## K2AgAuS2 (C2/m, no. 12)
r²SCANh results
volume: 30.1 Å³ per atom

## Cu3BN (P-3m1, no. 164)
r2SCAN results
calculated VBM–CBM gap: 0.00 eV

## KB3S5 (C2, no. 5), gap: HSE06, wavelength: 589, thickness: 500
r²SCAN with independent particles and HSE06's gap results
polarization-dependent absorption edge shift: 0.08 eV
α at λ = 589 nm: 0.00 per μm
theoretical maximum solar cell efficiency for a film 500 nm thick: 1.6 %
ε_∞ (IPA): 4.40
ν_d: 14.7

## CdBe4Te5 (P-4m2, no. 115)
r²SCAN+rVV10 results
enthalpy of formation: -0.44 eV per atom

## MgAl2S4 (Fd-3m, no. 227)
r2SCAN results
rigidity modulus: 40 GPa
E: 103 GPa

## BaY4Ga2Te4 (P63/mmc, no. 194)
r2SCAN results
enthalpy of formation: -1.43 eV per atom

## ScAl3N4 (Pmn21)
PBEsol results
total magnetic moment per atom: 0.00 μB per atom

## Cs5GeSbAs2 (Pnma)
HSE06 results
calculated VBM–CBM gap: 1.11 eV

## Sn4SbPTe4 (C2/m, no. 12)
r2SCAN results
ρ: 6.29 g/cm^3
E_compound − E_competing phases: 78 meV atom⁻¹
energy of cohesion: 2.94 eV per atom
Fermi-level density of states: 0.02 per eV per atom

## Na4Sr(CN2)3 (Im-3m)
r2SCAN results
volume: 14.5 Å³ per atom

## Mg2SnSe4 (Cmmm, no. 65), temperature: 300
HSE06 results
BTE-calculated κ_latt in the direction of easiest heat flow at room temperature (DFT-HSE06): 4.21 W m-1 K-1
κ_L,avg (300 K, isotopically pure, BTE, HSE06): 2.67 W m-1 K-1
relative weight of the four-phonon channel in the scattering of phonons that carry heat, from HSE06-based Boltzmann transport at room temperature: 6.1 %
MFP below which phonons contribute 50% of κ_lat at room temperature (HSE06, BTE): 14.0 nm
BTE-calculated a-axis lattice thermal conductivity κ_L at room temperature at the HSE06 level: 1.77 W m-1 K-1
κ_L along b at room temperature (BTE, HSE06): 1.91 W m-1 K-1

## HfWRe2N6(203) surface (Cmcm, no. 63)
r2SCAN results
remark: may be polar
E_surf: 2.50 J/m^2

## Rb7Hf2Re3O12(BO3)4 (P3, no. 143)
r2SCAN results
calculated VBM–CBM gap: 0.13 eV

## Li3Nb3MoRu4Ge4 (Cm), temperature: 300
Boltzmann equation in r²SCAN results
average κ_L (r2SCAN, 300 K): 17.9 W m-1 K-1
lattice thermal conductivity along the least conductive direction at room temperature (BTE, r2SCAN): 17.18 W m-1 K-1
ratio of maximum to minimum directional lattice thermal conductivity at room temperature from the Boltzmann transport equation with the r2SCAN functional: 1.10
average frequency-normalised phonon linewidth at room temperature (Boltzmann transport, r2SCAN): 0.33 %
off-diagonal fraction κ_OD/κ_L at room temperature (BTE, r2SCAN): 1.18 %

## Li2ThP2 (P-3m1, no. 164), temperature: 300, grain: 50
Boltzmann equation in r²SCAN+rVV10 results
isotropic average of the lattice thermal conductivity tensor at room temperature (Boltzmann transport, r2SCAN meta-GGA): 8.37 W m-1 K-1
lattice thermal conductivity along the least conductive direction at room temperature (BTE, r2SCAN): 6.29 W m-1 K-1
ratio of maximum to minimum directional lattice thermal conductivity at room temperature from the Boltzmann transport equation with the r2SCAN functional: 1.50
average frequency-normalised phonon linewidth at room temperature (Boltzmann transport, r2SCAN): 1.65 %
off-diagonal fraction κ_OD/κ_L at room temperature (BTE, r2SCAN): 1.43 %
average lattice thermal conductivity at room temperature for a grain size of 50 nm (r2SCAN+rVV10): 3.6 W m-1 K-1

## OsSi2 (C2/m)
PBEsol results
enthalpy of formation: -0.48 eV per atom
observed: OsSi2 (Cmce): formation enthalpy = -24.6 kcal/mol (298 K)

## MoAs2Te2 (R-3m, no. 166)
HSE06 results
calculated VBM–CBM gap: 0.71 eV

## CaDy2Ta2WN6 (Pnma, no. 62)
r2SCAN results
remark: 4f moments left out
total magnetic moment per atom: 0.00 μB per atom

## Sn3O4 (P21/c)
HSE06, with r²SCAN's spin-orbit correction results
calculated photodiode band gap: 2.48 eV

## MoRe3Si4 (R3, no. 146)
r2SCAN results
rigidity modulus: 122 GPa
E: 315 GPa

## BaLa2ZnTe5 (I4/mcm, no. 140)
r²SCANh results
calculated VBM–CBM gap: 1.00 eV

## In2BiTe (P4/mmm), spin-orbit: if heavy
Ziman's formula (on r²SCAN's electron-phonon coupling, with PBEsol's spin-orbit correction) results
relative increase in electron-phonon resistivity with temperature at room temperature in r²SCAN (spin-orbit correction included, if any): 0.340 % per K

## ZnAlBO4 (Pnma, no. 62)
PBEsol results
enthalpy of formation: -2.43 eV per atom

## BaNb2O6 (Cm, no. 8)
r2SCAN results
enthalpy of formation: -3.06 eV per atom

## CaCoO3 (Imma, no. 74)
r2SCAN results
ρ: 4.76 g/cm^3
E_compound − E_competing phases: 85 meV atom⁻¹
energy of cohesion: 5.01 eV per atom
Fermi-level density of states: 0.29 per eV per atom

## KBaYWO6 (P42/mmc)
HSE06 results
calculated VBM–CBM gap: 3.92 eV

## RbTe2O6 (R-3m)
r2SCAN results
remark: without LO-TO splitting
ω_max(Γ): 761 cm^-1

## K3Pb5ThF17 (Pm, no. 6), element: F
PET-MAD, harmonic, on a structure that the potential relaxed and DFT didn't results
MLIP-predicted mean force constant ⟨k⟩ of F atoms: 61 N/m

## TlNbO2F2 (Pc, no. 7)
HSE06 results
calculated lowest direct bandgap: 4.21 eV

## AgAuAs2Te2 (P21/c, no. 14)
r²SCAN+rVV10 results
volume: 25.7 Å³ per atom

## sillimanite (Al2SiO5) (Pnma)
r2SCAN results
κ_L along a at room temperature (BTE, r2SCAN): 14.29 W m-1 K-1
lattice thermal conductivity along the b axis at room temperature (BTE, r2SCAN): 29.77 W m-1 K-1
c-axis κ_lat at room temperature from first-principles Boltzmann transport (r²SCAN): 13.64 W m-1 K-1
phonon mean-free-path at a normalised accumulated thermal conductivity of 0.5 at room temperature (Peierls–Boltzmann equation, r²SCAN): 57.7 nm
isotropic average of the lattice thermal conductivity tensor at room temperature without isotopic disorder (phonon Boltzmann equation, r2SCAN meta-GGA): 19.43 W m-1 K-1
four-phonon contribution to the total scattering rate of heat-carrying phonons at room temperature (BTE, r2SCAN): 7.7 %
observed: thermal conductivity = 9.1 W/(m K) (sillimanite, 293 K), thermal conductivity = 10.8 W/(m K) (polycrystal, 97% dense, 308 K, steady-state)

## Cd4SeS3 (P-43m, no. 215)
HSE06 results
calculated lowest direct bandgap: 1.94 eV